Al3Sb2P (#119) | PET-OMat-S (machine-learned potential) | elastic stiffness constant C44 40.90 GPa
NaBiO2 (#15) | r2SCAN | min. optical phonon freq. at Γ (imag. as negative) 75.77 1/cm
δ′-Ti2N, +2% biaxial strain in the (100) plane | PBEsol | length of lattice vector c 8.950 angstrom | ρ 4.776 g/cm^3 | mean NN distance 2.046 angstrom | distance from titanium to the closest atom in its first coordination shell 2.043 angstrom | longest Ti bond length in the first coordination shell 2.104 angstrom | strain perpendicular to the (100) plane -0.929 %; vs experiment: unstrained Ti2N (P42/mnm): density = 4.91 g/cm³ (X-ray density); unstrained Ti2N (α, tetragonal, I41/amd): a = 4.14, c = 8.805 Å
Fe9PtPd2 (P4/mmm) | PBEsol | magnetic moment per atom 2.1 μ_B/atom
PbSn (R-3m), started as R3m | PBEsol (remark: doubtful) | density of states within about 0.2 eV of the Fermi energy 0.511 states/eV per atom | mean magnitude of the group velocity on the Fermi surface 15.14 10⁵ m/s
WSnS3Te (P21/m) | HSE06 | calculated band gap 0.0 eV
Mg2SiMoO7 (#8) | PBEsol | electron band mass 3.96 m₀
KHAs2O6 (P21/c) | PBE | distance from oxygen to the closest atom in its first coordination shell 1.009 angstrom | longest O bond length in the first coordination shell 1.930 angstrom
ordered Zr0.5Ti4.5Ge3 (#38), -0.8% biaxial strain in the (010) plane | PBE | calculated band gap 0.0 eV
ordered Cd0.5Zn0.5S0.2Se0.8 (#8) | PW91 | calculated band gap 0.6 eV
Li2ZrN2 (#164), -1.5% uniaxial strain along [11-20] | PBEsol | energy difference ΔE with respect to the unstrained lattice 2.580 meV/atom | uniaxial stress (tension positive) -5.272 GPa
Zr2Se3Te (Cm), -0.5% biaxial strain in the (100) plane | PBE+D3(BJ) | energy difference ΔE with respect to the unstrained lattice 0.476 meV/atom | mean in-plane stress σ∥ (positive = tensile) -0.542 GPa
ordered Ba0.5Sr0.5TiO3 (#44), +3.6% biaxial strain in the (010) plane, other dimensions held | PBE | hole effective mass mh* harmonically averaged over directions 1.405 m₀ | energy difference ΔE with respect to the unstrained lattice 16.96 meV/atom | mean in-plane stress σ∥ (positive = tensile) 5.366 GPa
Ni3ZnO4 (Pm-3n) | PBE+rVV10L | density of states within about 0.4 eV of the Fermi energy 0.357 states/eV per atom
Ca2SrTi3O9 (#38), -1.5% uniaxial strain along [100] | PBE | hole effective mass mh* harmonically averaged over directions 1.229 m₀
PbCdS2 (#8), -2.25% uniaxial strain along [001] | HSE06@PBE | calculated band gap 1.6 eV
Pb11Bi (#25), -0.8% uniaxial strain along [001] | PBEsol | volume 30 Å³/atom
VAsBr (#156), +1% uniaxial strain along [1-100] | PBE+D3(BJ) | magnetic moment per atom 0.3 μ_B/atom
BaPbZr2O6 (#38), -1.2% biaxial strain in the (001) plane | PBEsol | volume 14 Å³/atom
Li4HgGeO4 (#12) | MACE-MPA-0 (machine-learned potential) | formation energy per atom -1.4 eV/atom
hcp Ag (#194) | MACE-MPA-0 (machine-learned potential) | B0 80 GPa; vs experiment: Ag (Fm-3m): bulk modulus = 100 GPa (approximate value)
KSbSe2 (#13) | PBE | distance from antimony to the closest atom in its first coordination shell 2.602 angstrom | longest Sb bond length in the first coordination shell 2.947 angstrom
CuMnTe2 (#166) | SevenNet-0 (machine-learned potential) | formation energy per atom -0.1 eV/atom
Sb2Te3 (#166), -1.5% biaxial strain in the (0001) plane | PBE+D3(BJ) | volume 31 Å³/atom; vs experiment: unstrained Sb2Te3 (R-3m): volume = 31.24 Å³/atom (diffraction)
AgAl (#166), -1% uniaxial strain along [1-100] | PBEsol | density of states within about 0.2 eV of the Fermi energy 0.344 states/eV per atom | energy difference ΔE with respect to the unstrained lattice -0.076 meV/atom | uniaxial stress (tension positive) -0.119 GPa
Tl2VO2F (#12) | PBE+U | lattice constant a 5.588 angstrom | unit-cell edge length b 3.295 angstrom | length of lattice vector c 20.58 angstrom | lattice angle β of the conventional cell 90.60 degrees
AsNbO4 (P-4m2) | PBEsol | ρ 5.939 g/cm^3 | mean NN distance 2.011 angstrom | lattice constant a 3.496 angstrom | length of lattice vector c 5.305 angstrom | average distance from the As site to its 4 nearest neighbors 2.065 angstrom
K (#229) | PBEsol | density of states within about 0.2 eV of the Fermi energy 0.749 states/eV per atom | mean magnitude of the group velocity on the Fermi surface 8.131 10⁵ m/s | shear modulus (VRH average) 1.32 GPa | VRH Young's modulus 3.54 GPa | elastic stiffness constant C11 4.30 GPa | elastic stiffness constant C12 3.58 GPa; vs experiment: shear modulus = 1.3 GPa (bcc), Young's modulus = 3.52 GPa, C11 = 3.7 GPa (bcc, single crystal, 298 K), C12 = 3.14 GPa (bcc, single crystal, 298 K)
Na3AsSe3 (#161), on the lattice of Ag3AsSe3 | PBEsol | electron band mass 0.91 m₀
Al5B2P7 (#44), +1.5% biaxial strain in the (001) plane | mBJ | calculated band gap 1.6 eV
rutile (TiO2), -1.5% biaxial strain in the (001) plane | GFN1-xTB (tight binding) | energy difference ΔE with respect to the unstrained lattice 3.372 meV/atom | mean in-plane stress σ∥ (positive = tensile) -3.990 GPa
CsCoSiO4 (#33) | PBE+U | volume 18 Å³/atom